Formula & Space group & Case & expt. & Method & Result \\
\hline
orthorhombic Cl3 I2 Nb1 & C222_1, #20 & - & - & r²SCAN+rVV10, at 0 K, by one route & Ps 0.0 μC/cm2 \\
trigonal As1 Pb3 Se2 & P-3m1, #164 & - & - & r²SCAN & ΔEf -0.40 eV/atom \\
Ba2As3P4Br & P21/m & temperature: 300 & - & r²SCAN+rVV10 & lattice thermal conductivity along the most conductive direction at room temperature (BTE, r2SCAN) 0.65 W m⁻¹ K⁻¹; minimum principal component of κph(300 K) from the BTE at the r²SCAN level 0.43 W m⁻¹ K⁻¹; r2SCAN Boltzmann-transport lattice thermal conductivity anisotropy (highest/lowest direction) at room temperature 1.52; isotopically pure average lattice thermal conductivity at room temperature (r2SCAN, BTE) 0.52 W m⁻¹ K⁻¹; mean phonon Γ/ω (r2SCAN+vdW, 300 K) 4.6 %; wave-like tunneling fraction of the lattice thermal conductivity at room temperature from r2SCAN with van der Waals corrections 26 % \\
orthorhombic Hf2 Lu1 Ru3 Si3 & Ama2, #40 & - & - & r²SCAN+rVV10 & net spin moment 0.00 μB per atom \\
orthorhombic I1 In1 O1 & Pmmn, #59 & - & - & r²SCAN+rVV10 & density 5.91 g cm⁻³; energy above the lowest-energy combination of other phases 35 meV atom⁻¹; cohesive energy Ec 3.61 eV/atom \\
orthorhombic Ba2 Se3 Zn1 & Pnma, #62 & - & - & r²SCAN & ΔEf -1.88 eV/atom \\
rhombohedral Ba1 C1 O3 & R3m, #160 & - & Ba1 C1 O3 (Pnma): highest zone-centre phonon 1520 cm⁻¹ (unpolarised Raman) & r²SCAN & highest Γ-point phonon frequency without LO–TO splitting 1413 cm⁻¹; position of the strongest Raman peak between 120 and 400 cm⁻¹ 199 cm⁻¹; absolute Raman efficiency of the dominant line in the 120–400 cm⁻¹ window 81.2 10⁻⁹ per cm and steradian; total Raman scattering efficiency in the 120–400 cm⁻¹ range (excluding LO modes) 111.2 10⁻⁹ per cm and steradian; fraction of the full spectrum's integrated Raman intensity due to the strongest line from 120 to 400 cm⁻¹ 51 % \\
cubic Ge1 Ni1 S1 & P2_13, #198 & - & - & r²SCAN & net spin moment 0.00 μB per atom \\
orthorhombic La1 Si2 Th1 & Cmcm, #63 & - & - & r²SCAN & V/N 25.1 Å^3/atom \\
orthorhombic Ga3 Mg2 Mn1 & Cmcm, #63 & - & - & r²SCAN & maximum local magnetic moment 3.17 Bohr magnetons; magnetic polarization J 0.00 T; absolute DOS spin polarization at EF 0.0 %; lowest energy among non-FM spin configurations, referenced to FM -54 meV per magnetic atom \\
hexagonal N1 O1 P1 & P-62c, #190 & - & - & GGA-PBEsol & calculated bandgap 4.17 eV \\
ScRhPd2H2 & I4/mmm & - & - & r²SCAN & minimum over directions of the r2SCAN phonon-limited resistivity ρ at room temperature 17.06 micro-ohm cm; ratio of the largest to the smallest principal resistivity calculated with r2SCAN 2.4; phonon contribution to the resistivity at 77 K (Ziman formula, r2SCAN meta-GGA) 3.68 micro-ohm cm; temperature coefficient of the phonon-limited resistivity at room temperature 0.447 % per K; Drude momentum relaxation time at room temperature calculated with r²SCAN 25.9 fs; plasma energy ħω_p (r2SCAN) 2.60 eV \\
Pd3CdTl2 & P6/mmm & - & - & GGA-PBEsol & e-ph-limited resistivity at room temperature, minimised over current direction 5.85 micro-ohm cm; maximum-to-minimum directional resistivity ratio 4.07; line resistivity at 8 nm linewidth and 300 K (square cross-section) 13.9 micro-ohm cm \\
cubic Co1 V1 & Pm-3m, #221 & - & - & r²SCAN & net spin moment 0.98 μB per atom \\
hexagonal Ge1 H1 Th1 & P-6m2, #187 & - & - & GGA-PBE & density 8.66 g cm⁻³; energy above the lowest-energy combination of other phases 123 meV atom⁻¹; cohesive energy Ec 4.58 eV/atom; DOS at the Fermi level 0.87 per eV per atom \\
Li3Sc3AlGe2 & P-62m & - & - & a learned potential, which relaxed it where DFT didn't & MLIP equilibrium volume V0 17.88 Å^3/atom; formation energy from geometry optimization with a machine learning interatomic potential alone -0.534 eV/atom; MLIP hull distance at the MLIP-optimized geometry 37 meV atom⁻¹ \\